Relaxed structures from a DFT study of interstitial P in MgO (Fm-3m)

They can include metastable forms and reference structures, such as a clean host or a free molecule. Learned potentials proposed many of the starting structures, and made any amorphous part.

A periodic cell (Mg39O39P, charge +1), relaxed in r2SCAN:
79
Lattice="-6.306 4.204 6.306 -6.306 -6.306 4.204 6.306 4.204 6.306" pbc="T T T"
Mg -1.91 0.066 1.937
O -2.1 -2.04 2.104
O 0.061 0.02 2.073
P -3.557 0.584 3.54
Mg -1.934 2.254 4.138
Mg -4.187 -4.254 4.193
O -4.211 -2.278 4.217
Mg -2.096 -2.113 4.21
Mg 0.081 0.011 4.206
O 0.057 2.148 4.163
Mg 2.122 2.083 4.224
O -4.249 2.239 4.223
O -1.903 -0.059 4.309
Mg -4.839 -0.625 4.835
O -6.188 -1.977 6.211
O -2.092 2.113 6.25
Mg -6.231 -4.175 6.255
O -4.175 -4.238 6.319
O -2.091 -2.116 6.317
Mg -2.092 0.009 6.33
O 0.027 0.015 6.305
O -6.315 2.116 6.308
Mg -4.193 2.1 6.309
Mg 0.014 2.113 6.301
O 2.104 2.1 6.298
Mg -4.104 -2.252 6.456
O -4.206 0.008 6.476
Mg -6.46 0.105 6.463
O 1.97 4.139 8.235
O -8.368 -2.051 8.36
Mg -6.27 -2.052 8.404
O -4.186 -2.109 8.434
Mg -2.066 -2.095 8.407
Mg -8.43 0.034 8.438
O -6.326 0.031 8.445
Mg -4.195 0.022 8.444
O -2.085 0.009 8.397
Mg 0.015 -0.012 8.369
Mg -6.29 2.133 8.431
O -4.2 2.125 8.394
Mg -2.118 2.116 8.359
O -0.021 2.089 8.397
Mg 2.094 2.086 8.412
Mg -4.179 4.206 8.382
O -2.106 4.209 8.375
Mg -0.045 4.201 8.397
Mg -0.158 1.943 10.414
O -10.485 -2.105 10.479
Mg -8.395 -2.093 10.486
O -6.318 -2.096 10.478
Mg -4.215 -2.109 10.453
O -2.082 -2.088 10.471
O -8.396 0.001 10.509
Mg -6.312 0.004 10.51
O -4.191 0.012 10.476
Mg -2.094 0.003 10.451
O 0.018 -0.045 10.46
O -6.28 2.103 10.506
Mg -4.2 2.136 10.469
O -2.142 2.117 10.456
O -4.193 4.214 10.501
Mg -2.152 4.219 10.489
O -0.179 4.205 10.514
O -2.107 6.322 10.501
Mg -0.025 6.301 10.491
Mg -4.169 0.157 12.458
O -1.929 0.171 12.468
Mg -8.377 -0.017 12.6
O -6.274 0.006 12.6
Mg -6.303 2.119 12.595
O -4.185 2.145 12.579
Mg -2.076 2.172 12.558
Mg -4.203 4.223 12.613
O -2.137 4.238 12.633
Mg -2.126 6.335 12.602
O -6.291 2.104 14.684
Mg -4.187 2.163 14.68
O -4.193 4.21 14.701
Mg -6.254 2.094 16.757

A periodic cell (Mg39O39P, charge +2, atomic moments summing to 0.7 μB), relaxed in r2SCAN with forces of up to 0.17 eV/Å left:
79
Lattice="-6.306 4.204 6.306 -6.306 -6.306 4.204 6.306 4.204 6.306" pbc="T T T"
O -0.147 -0.086 1.985
O -2.113 -2.087 2.105
Mg -2.175 0.018 2.092
Mg -4.174 -3.992 4.06
O 0.013 2.114 4.119
Mg -2.079 -2.059 4.188
O -4.201 -2.023 4.173
Mg -4.194 0.037 4.21
O -2.091 0.046 4.184
Mg 0.007 0.016 4.228
Mg -2.123 2.133 4.22
Mg 2.122 2.116 4.242
O -4.201 2.16 4.258
O -4.068 -4.054 6.161
Mg -6.531 -3.987 6.263
O -2.089 -2.079 6.28
O -6.347 -2.037 6.277
Mg -4.192 -2.02 6.27
Mg -6.274 0.03 6.339
O -4.19 0.009 6.297
Mg -2.095 -0.003 6.271
O -0.015 0.036 6.309
O -6.304 2.134 6.296
Mg -4.217 2.058 6.34
O -2.113 2.146 6.305
Mg 0.033 2.126 6.272
O 2.104 2.138 6.311
P -4.815 4.88 7.987
Mg -1.92 1.944 8.308
O -8.44 -2.083 8.442
Mg -6.305 -2.074 8.403
O -4.215 -2.109 8.362
Mg -2.135 -2.098 8.36
Mg -8.386 0.022 8.414
O -6.301 -0.001 8.411
Mg -4.2 -0.037 8.406
O -2.087 -0.029 8.383
Mg 0.013 0.002 8.384
O -4.195 1.954 8.402
Mg -6.303 2.063 8.401
O 0.048 2.107 8.386
Mg 2.11 2.158 8.381
O -1.921 4.219 8.398
Mg 0.063 4.225 8.402
O 2.103 4.239 8.415
Mg -3.503 3.532 9.111
Mg -0.186 -2.093 10.383
O -2.204 2.226 10.412
Mg -8.333 -2.067 10.531
O -6.283 -2.097 10.484
Mg -4.216 -2.087 10.492
O -2.161 -2.079 10.479
O -8.401 0.016 10.489
Mg -6.31 -0.007 10.499
O -4.218 -0.02 10.523
Mg -2.157 0.021 10.47
O -0.079 0.096 10.469
O -6.299 2.123 10.504
Mg 0 2.175 10.473
O 0.043 4.247 10.533
O -2.091 6.326 10.503
Mg 0.031 6.341 10.507
O -10.684 -1.891 10.6
Mg -4.303 1.951 10.688
O -4.186 4.215 10.713
Mg -1.929 4.326 10.691
Mg -8.323 0.019 12.59
O -6.278 0.033 12.61
Mg -4.219 0 12.649
O -2.167 0.064 12.59
Mg -6.33 2.133 12.623
Mg -2.161 2.181 12.633
Mg -2.117 6.34 12.645
O -4.222 2.11 12.655
Mg -4.212 4.243 12.672
O -2.077 4.24 12.664
O -6.312 2.123 14.701
Mg -4.22 2.133 14.676
O -4.203 4.224 14.705
